1. BaSrTiO4 in No. 107: rigid-ion Morse (force field) elastic stiffness constant C44 36.51 GPa, polycrystalline Poisson's ratio ν (Hill average) 0.300, longitudinal wave velocity of the polycrystalline aggregate 5.616 km s⁻¹, aggregate shear-wave velocity VS 3.003 km s⁻¹, elastic-constant Debye temperature TD 408.6 K
2. BaScO2F in No. 123: LDA elastic stiffness constant C44 65.14 GPa, polycrystalline Poisson's ratio ν (Hill average) 0.252, longitudinal wave velocity of the polycrystalline aggregate 6.712 km s⁻¹, aggregate shear-wave velocity VS 3.863 km s⁻¹, elastic-constant Debye temperature TD 532.9 K
3. corundum-type indium oxide in No. 167: PBEsol+D3(BJ) elastic stiffness constant C44 58.90 GPa, polycrystalline Poisson's ratio ν (Hill average) 0.331, longitudinal wave velocity of the polycrystalline aggregate 5.792 km s⁻¹, aggregate shear-wave velocity VS 2.908 km s⁻¹, elastic-constant Debye temperature TD 414.9 K
4. ordered Ta0.5Nb0.5N in No. 187: SevenNet-0 (machine-learned potential) elastic stiffness constant C44 142.9 GPa
5. Mg2CdZnO4 in No. 156: MACE-MPA-0+D3(BJ) (machine-learned potential) elastic stiffness constant C44 28.15 GPa, polycrystalline Poisson's ratio ν (Hill average) 0.365, longitudinal wave velocity of the polycrystalline aggregate 5.864 km s⁻¹, aggregate shear-wave velocity VS 2.700 km s⁻¹, elastic-constant Debye temperature TD 385.4 K
6. CoAgSb2 in P-3m1: SevenNet-0 (machine-learned potential) elastic stiffness constant C44 21.77 GPa, polycrystalline Poisson's ratio ν (Hill average) 0.382, longitudinal wave velocity of the polycrystalline aggregate 3.943 km s⁻¹, aggregate shear-wave velocity VS 1.721 km s⁻¹, elastic-constant Debye temperature TD 210.4 K
7. Hf2TiCN2 in P3m1: PET-OMat-S (machine-learned potential) elastic stiffness constant C44 168.2 GPa, polycrystalline Poisson's ratio ν (Hill average) 0.237
8. Pb4TeSe3 in R3m: LDA elastic stiffness constant C44 23.49 GPa, polycrystalline Poisson's ratio ν (Hill average) 0.298, longitudinal wave velocity of the polycrystalline aggregate 2.938 km s⁻¹, aggregate shear-wave velocity VS 1.575 km s⁻¹, elastic-constant Debye temperature TD 171.3 K
9. Be3ZnS2Se2 in No. 160: PET-OMat-S (machine-learned potential) elastic stiffness constant C44 45.14 GPa, polycrystalline Poisson's ratio ν (Hill average) 0.232, longitudinal wave velocity of the polycrystalline aggregate 6.081 km s⁻¹, aggregate shear-wave velocity VS 3.594 km s⁻¹, elastic-constant Debye temperature TD 458.0 K
10. ordered Hf0.5Zr0.5N in No. 156: PET-OMAD-S (machine-learned potential) elastic stiffness constant C44 191.4 GPa, polycrystalline Poisson's ratio ν (Hill average) 0.260
11. PdS (palladium sulfide) in No. 131: PBEsol elastic stiffness constant C44 12.69 GPa, polycrystalline Poisson's ratio ν (Hill average) 0.418, longitudinal wave velocity of the polycrystalline aggregate 4.775 km s⁻¹, aggregate shear-wave velocity VS 1.794 km s⁻¹, elastic-constant Debye temperature TD 229.7 K
12. LaNi2SiGe in No. 107: SevenNet-0 (machine-learned potential) elastic stiffness constant C44 38.96 GPa, polycrystalline Poisson's ratio ν (Hill average) 0.356, longitudinal wave velocity of the polycrystalline aggregate 4.786 km s⁻¹, aggregate shear-wave velocity VS 2.264 km s⁻¹, elastic-constant Debye temperature TD 295.6 K
13. AgCuIn4 in No. 97: MACE-MPA-0 (machine-learned potential) elastic stiffness constant C44 8.37 GPa
14. Co5PdNi4 in No. 156: EAM (force field) elastic stiffness constant C44 53.57 GPa, polycrystalline Poisson's ratio ν (Hill average) 0.338
15. YSc2In2N5 in No. 107: MACE-MPA-0 (machine-learned potential) elastic stiffness constant C44 109.3 GPa, polycrystalline Poisson's ratio ν (Hill average) 0.233
16. ScInGaAlO6 in No. 146: SevenNet-l3i5 (machine-learned potential) elastic stiffness constant C44 76.70 GPa, highest zone-center phonon frequency of the computed cell 653.9 1/cm, mixing enthalpy with respect to R3 ScIn2AlO6 and R3 ScGa2AlO6 22.41 meV/atom, polycrystalline Poisson's ratio ν (Hill average) 0.305, longitudinal wave velocity of the polycrystalline aggregate 7.404 km s⁻¹, aggregate shear-wave velocity VS 3.919 km s⁻¹
17. Co4Cu3Ag in No. 187: PET-OMat-S (machine-learned potential) elastic stiffness constant C44 43.73 GPa, highest zone-center phonon frequency of the computed cell 278.9 1/cm, mixing enthalpy with respect to P-6m2 CoAg and P-6m2 CoCu 25.82 meV/atom
18. CuAlNCl in No. 156: SevenNet-l3i5+D3(BJ) (machine-learned potential) elastic stiffness constant C44 28.23 GPa, polycrystalline Poisson's ratio ν (Hill average) 0.338, longitudinal wave velocity of the polycrystalline aggregate 6.697 km s⁻¹, aggregate shear-wave velocity VS 3.316 km s⁻¹, elastic-constant Debye temperature TD 463.5 K
19. SrTiO3 (strontium titanate) in No. 127: PBEsol elastic stiffness constant C44 114.0 GPa, polycrystalline Poisson's ratio ν (Hill average) 0.238, longitudinal wave velocity of the polycrystalline aggregate 8.142 km s⁻¹, aggregate shear-wave velocity VS 4.771 km s⁻¹, elastic-constant Debye temperature TD 691.2 K; vs expt.: SrTiO3 (Pm-3m): Debye temperature 515 K (from heat capacity below 9 K, on a single crystal); SrTiO3 (perovskite, Pm-3m): Poisson's ratio 0.226 (298 K, Hill average of single-crystal elastic constants, ultrasonic pulse), longitudinal speed of sound 8.03 km/s (isotropic aggregate value), transverse speed of sound 4.77 km/s (isotropic aggregate value)
20. Ta2NbC3 in No. 164: PET-OMat-S (machine-learned potential) elastic stiffness constant C44 210.7 GPa, polycrystalline Poisson's ratio ν (Hill average) 0.260, longitudinal wave velocity of the polycrystalline aggregate 6.681 km s⁻¹, aggregate shear-wave velocity VS 3.807 km s⁻¹, elastic-constant Debye temperature TD 561.4 K
21. NbMnN in I41md: PET-OMat-S (machine-learned potential) (remark: doubtful: it relaxed to a cell whose proportions differ from the given one's by over 8%) elastic stiffness constant C44 54.37 GPa
22. ScInO3 in No. 155: MACE-MPA-0 (machine-learned potential) elastic stiffness constant C44 68.10 GPa, polycrystalline Poisson's ratio ν (Hill average) 0.313, longitudinal wave velocity of the polycrystalline aggregate 6.789 km s⁻¹, aggregate shear-wave velocity VS 3.544 km s⁻¹, elastic-constant Debye temperature TD 506.7 K
23. HfMoN2 in No. 187: PET-OMAD-S (machine-learned potential) elastic stiffness constant C44 56.98 GPa, polycrystalline Poisson's ratio ν (Hill average) 0.364, longitudinal wave velocity of the polycrystalline aggregate 5.746 km s⁻¹, aggregate shear-wave velocity VS 2.653 km s⁻¹, elastic-constant Debye temperature TD 385.0 K
24. LiO4I in No. 88: MACE-MPA-0+D3(BJ) (machine-learned potential) (remark: doubtful: it relaxed to a cell whose proportions differ from the given one's by over 8%) elastic stiffness constant C44 16.86 GPa, polycrystalline Poisson's ratio ν (Hill average) 0.280
25. FeCoNiAl in No. 99: EAM (force field) elastic stiffness constant C44 88.57 GPa, polycrystalline Poisson's ratio ν (Hill average) 0.317
26. InAlO3 in R32: MACE-MPA-0 (machine-learned potential) elastic stiffness constant C44 79.94 GPa, highest zone-center phonon frequency of the computed cell 654.4 1/cm, polycrystalline Poisson's ratio ν (Hill average) 0.299, longitudinal wave velocity of the polycrystalline aggregate 7.199 km s⁻¹, aggregate shear-wave velocity VS 3.855 km s⁻¹, elastic-constant Debye temperature TD 579.1 K
27. CoNiCu2Al6 in No. 156: PET-OMat-S (machine-learned potential) elastic stiffness constant C44 74.33 GPa
28. Sr2SnSbP2 in P4mm: PET-OMat-S (machine-learned potential) elastic stiffness constant C44 14.82 GPa
29. Cd6Hg2SeSTe6 in No. 160: Stillinger-Weber (force field) elastic stiffness constant C44 18.74 GPa, highest zone-center phonon frequency of the computed cell 327.6 1/cm, mixing enthalpy with respect to R3m Cd3HgSeTe3 and R3m Cd3HgSTe3 0.690 meV/atom, polycrystalline Poisson's ratio ν (Hill average) 0.303, longitudinal wave velocity of the polycrystalline aggregate 3.398 km s⁻¹, aggregate shear-wave velocity VS 1.805 km s⁻¹
30. HfMoFe2Sb2 in No. 160: PET-OMat-S (machine-learned potential) elastic stiffness constant C44 78.38 GPa, polycrystalline Poisson's ratio ν (Hill average) 0.285, longitudinal wave velocity of the polycrystalline aggregate 4.883 km s⁻¹, aggregate shear-wave velocity VS 2.679 km s⁻¹, elastic-constant Debye temperature TD 340.5 K
31. InGaAl2P4 in No. 160: PBE elastic stiffness constant C44 37.23 GPa
32. Y2Sc2InN5 in R-3m: MACE-MPA-0+D3(BJ) (machine-learned potential) elastic stiffness constant C44 123.5 GPa, polycrystalline Poisson's ratio ν (Hill average) 0.219